DFT results

At the r2SCAN level, Rb₂AgAuH₆ (#139) shows a volume per atom of 16.2 Å3/atom. At the r2SCAN+rVV10 level, PNS₂ (#1) shows a volume per atom of 19.3 Å3/atom. In experiments on VS (Pnma), the volume is 14.11 Å³/atom (diffraction). According to PBEsol, MnP-type vanadium(II) sulfide has a volume per atom of 13.0 Å3/atom. According to PBEsol, LiPt₃Cd₂ (#123) has a volume per atom of 15.3 Å3/atom. At the r2SCAN level, Hg₂GeSe₂S₂ (#5) shows a volume per atom of 25.6 Å3/atom. At the HSE06 level, Sr2AlSbO6 (R3) shows a volume per atom of 13.4 Å3/atom. According to r2SCAN, TiNbB₂ (#38) has a volume per atom of 11.0 Å3/atom. According to r2SCAN, LiNiRhGe (F-43m) has a volume per atom of 11.9 Å3/atom.